Computed values

We ran vdW-DF-C09 on SbBPAs (R3m) and found that its volume per atom is 18.6 Å^3/atom.

We ran optPBE-vdW on tetragonal AgCuGeHgTe4 (I-4) (uniaxial strain ε = +0.8% along [110]) and found that its volume per atom is 32.0 Å^3/atom.

When monoclinic AuI4Tl (C2/m) (at 0.5 GPa) is calculated with PET-MAD-S 1.6 (machine-learned potential), the volume per atom is 39.7 Å^3/atom.

When trigonal O6RaSb2 (P-31m) is calculated with PET-MAD-S 1.6 (machine-learned potential), the volume per atom is 16.5 Å^3/atom.

When hexagonal molybdenum mononitride (MoN) (P6_3/mmc) (uniaxial strain ε = +0.8% along [1-100]) is calculated with GGA-PBEsol, the volume per atom is 9.9 Å^3/atom. When unstrained MoN (P63mc) is measured, the volume is 10.01 Å³/atom (diffraction).

When tetragonal As4BeCdPb2 (I-4) (uniaxial strain ε = -2.4% along [110]) is calculated with PET-OMAD-S (machine-learned potential), the volume per atom is 25.7 Å^3/atom.

We ran PET-OMat-S (machine-learned potential) on zircon gadolinium vanadate (-0.75% equibiaxial strain in (100)) and found that its volume per atom is 14.1 Å^3/atom. In experiments on unstrained GdVO4 (I41/amd), the volume is 13.86 Å³/atom (293 K, diffraction).

When monoclinic Mg3Mn3Se2Te4 (Cm) is calculated with GGA-PBEsol, the volume per atom is 29.5 Å^3/atom.

We ran r2SCAN meta-GGA on trigonal Al6BP8Sc (P3m1) and found that its volume per atom is 20.1 Å^3/atom.

We ran r2SCAN meta-GGA on CuCd2GaTe4 (Pmn21) and found that its volume per atom is 31.2 Å^3/atom.

We ran SevenNet-l3i5 (machine-learned potential) on Pb7S2SeTe4 (R3m) and found that its volume per atom is 32.1 Å^3/atom.

When trigonal Hg2Sb2Zn (P3m1) is calculated with PET-MAD-S 1.6 (machine-learned potential), the volume per atom is 26.3 Å^3/atom.

When orthorhombic AuCu3 (Pmm2) is calculated with EAM (force field), the volume per atom is 13.3 Å^3/atom. Experimentally, AuCu3 (Pm-3m) has a volume of 13.08 Å³/atom (diffraction).

We ran optB88-vdW on half-Heusler BiNiY and found that its volume per atom is 22.7 Å^3/atom.

We ran r2SCAN meta-GGA on W5TiN6 (P3m1) and found that its volume per atom is 11.7 Å^3/atom.

We ran rVV10 on rhombohedral Pd2Se3 (R-3m) (at 3 GPa) and found that its volume per atom is 19.6 Å^3/atom.